silver chromium disulfide (AgCrS₂) (R3m) by GGA-PBEsol => a-axis lattice constant 3.475 Å, unit-cell parameter c 19.99 Å, ρ_calc 5.338 g cm⁻³, ⟨d_NN⟩ 2.374 Å, minimum distance from S to its nearest neighbors 2.354 Å, longest S bond length in the first coordination shell 2.643 Å [expt.: a = 3.499, c = 20.549 Å (trigonal layered R3m, ceramic, 300 K, powder XRD)]
bismuth bromide (BiBr₃) (P6₃22) by HSE06@PBE => calculated direct band gap 2.945 eV
GeScSb₃S₇ (P3m1), uniaxially strained by -3% along [0001] by rVV10 => V/N 23.3 Å³ per atom
ZrSr₂GeO₆ (Fm3̄m), at 5 GPa by GGA-PBEsol => V/N 12.1 Å³ per atom
ReWS₂Te₂ (P6̄m2) by PBE+D3(BJ) => V/N 19.9 Å³ per atom
barium disilicide (BaSi₂) (R3̄m) by MACE-MPA-0 (machine-learned potential) => formation energy from the elements -0.28 eV per atom [expt.: BaSi2 (Pnma): formation enthalpy = -140 kJ/mol (powder, Knudsen effusion vapour pressures)]
zinc hexafluorostannate (ZnSnF₆) (Pm), biaxially strained by -4.5% in the (100) plane by PET-OMAD-S (machine-learned potential) => V/N 12.2 Å³ per atom [expt.: unstrained ZnSnF6 (R-3): volume = 13.55 Å³/atom (diffraction)]
LaYO3 (P3m1), -1.2% biaxial strain in the (11-20) plane by B3LYP => calculated direct band gap 6.343 eV
hafnium diboride (HfB₂) (P6/mmm), lattice fixed to that of TaB₂ by vdW-DF-cx => frequency of the lowest Γ-point optical mode (negative values denote imaginary frequencies) 503.4 cm-1
Sc₂GeSiO₇ (Cm), biaxially strained by -0.8% in the (001) plane by r2SCAN+rVV10 => E_strain 0.945 meV per atom, mean in-plane stress σ_∥ (positive = tensile) -1.591 GPa
ordered In₀.₂₅Sc₀.₂₅Al₀.₅N (Pmm2) by GGA-PBE => frequency of the lowest Γ-point optical mode (negative values denote imaginary frequencies) -285.1 cm-1
Sn₃ZnO₄ (P4mm) by rev-vdW-DF2 => V/N 17.7 Å³ per atom
TaWCo6 (P-6m2) by GGA-PBE => net magnetization 0.23 μB per atom
Sr2ZrSnO6 (I4/m) by DFT-LDA => m_e* 0.51 mₑ
InNa3Se2 (Pmmm), at 1 GPa by DFT-LDA (remark: doubtful: the k-mesh, or the interpolation on it, may be too coarse) => V/N 28.0 Å³ per atom
SiO2 (Cmce) by GGA-PBEsol => a-axis lattice constant 9.102 Å, lattice constant b 10.22 Å, unit-cell parameter c 9.006 Å, ρ_calc 1.905 g cm⁻³, ⟨d_NN⟩ 1.612 Å, minimum Si–neighbor distance d_min 1.609 Å [expt.: SiO2 (amorphous): density = 2.27 g/cm³ (300 K)]
CrCuAsI (R3m) by RPBE (remark: doubtful: it includes the strain energy of another functional's geometry) => formation energy from the elements 0.06 eV per atom
WTaSe₃Te (P3m1), uniaxially strained by +1% along [11̄00] by rev-vdW-DF2 => density of electronic states g(E) within roughly 0.2 eV on either side of the Fermi level 0.589 states/eV per atom, E_strain 0.772 meV per atom, uniaxial stress σ (positive in tension) 1.288 GPa
ordered PbZr₀.₅Ti₀.₅O₃ (Amm2), uniaxially strained by +2% along [100] by DFT-LDA => V/N 13.2 Å³ per atom
In5GaAs2P4 (P1) by GGA-PBEsol => longest P bond length in the first coordination shell 2.565 Å
Pb₂Si₃C₅ (Cm), lattice fixed to that of Sn₂Si₃C₅ by PBE0@PBE => calculated direct band gap 2.565 eV
Al₂Nb₃Mo₃C₄ (P3̄m1) by LAK => density of electronic states g(E) within roughly 0.4 eV on either side of the Fermi level 0.488 states/eV per atom
BiAuSr (P6₃/mmc) by r2SCAN meta-GGA => V/N 30.1 Å³ per atom [expt.: volume = 28.80 Å³/atom (diffraction)]
CaCu5-type LaCo5 (P6/mmm), +1.2% biaxial strain in the (11-20) plane by GGA-PBEsol => a-axis lattice constant 4.952 Å, unit-cell parameter c 3.972 Å, ρ_calc 8.659 g cm⁻³, ⟨d_NN⟩ 2.492 Å, minimum distance from Co to its nearest neighbors 2.416 Å, longest Co bond length in the first coordination shell 2.494 Å [expt.: unstrained LaCo5 (CaCu5 type, P6/mmm): density = 7.983 g/cm³ (X-ray density); unstrained LaCo5 (P6/mmm): a = 5.12, c = 3.98 Å]